Computed values

Sn3PO4F3 (R3, rhombohedral) was studied in PBE, where its cell parameter a equals 12.19 Å, its cell parameter along the c axis equals 4.709 Å, its density ρ equals 4.180 g/cm^3 and its average distance from each atom to its closest neighbor equals 1.860 Å. Measurements on Sn3PO4F3 (R3) find a = 11.87, c = 4.69 Å (diffraction).

Sb2RuFeO6 (R3, rhombohedral) was studied in HSE06 (remark: doubtful), where its magnetization M equals 0.4 μB/atom.

TaNbP2 (Imm2) was studied in r2SCAN (remark: without LO-TO splitting), where its highest-frequency Γ mode without LO–TO splitting equals 400 cm-1.

Within PET-OMat-S (machine-learned potential), ordered Y3Sc0.5In0.5N4 (R-3m, rhombohedral) is found to have a heat of formation of -1.5 eV/atom.

An atomically thin sheet of molybdenum sulfide MoS2 was studied in LDA, where its CBM depth below vacuum equals 4.3 eV.

intermetallic ZrTaMn (Imma, orthorhombic) was studied in SevenNet-0 (machine-learned potential) (remark: doubtful: it relaxed to a cell whose proportions differ from the given one's by over 8%), where its lowest optical phonon frequency at Γ (imaginary shown as negative) equals -26.54 cm-1.

Within r2SCAN+rVV10, TaNbCN (P3m1, trigonal) (-2.4% biaxial strain in the (0001) plane) is found to have a DOS within ~0.2 eV of E_F of 0.511 states/eV per atom.

Within PET-OMat-S (machine-learned potential), the tantalum niobium tungsten carbide TaNbWC3 (P-62m, hexagonal) is found to have a heat of formation of -0.1 eV/atom.

ordered In0.5Ga0.5As0.5Sb0.5 (Pmm2, orthorhombic) was studied in PET-OMat-S (machine-learned potential), where its Voigt–Reuss–Hill shear modulus equals 25.28 GPa and its isotropic Young's modulus in the Voigt–Reuss–Hill (VRH) scheme equals 63.93 GPa.

Within PBEsol, MgScSe2I (I-4m2, tetragonal) is found to have a lowest optical phonon frequency at Γ (imaginary shown as negative) of 34.79 cm-1.

the barium sulfide BaS (P6_3/mmc, hexagonal) (+1.6% uniaxial strain along [1-100]) was studied in PBEsol, where its mean atomic volume equals 32 A^3/atom. As measured, unstrained BaS (Fm-3m) has a volume of 32.58 Å³/atom (diffraction).

ScInC3N6 (R3c, rhombohedral) was studied in MACE-MPA-0 (machine-learned potential), where its C44 equals 25.04 GPa, its Voigt-Reuss-Hill Poisson ratio ν_VRH equals 0.334, its polycrystalline longitudinal sound velocity equals 6.183 km/s, its transverse sound velocity v_t of the polycrystalline aggregate equals 3.087 km/s and its θ_D from the mean sound velocity equals 425.6 K.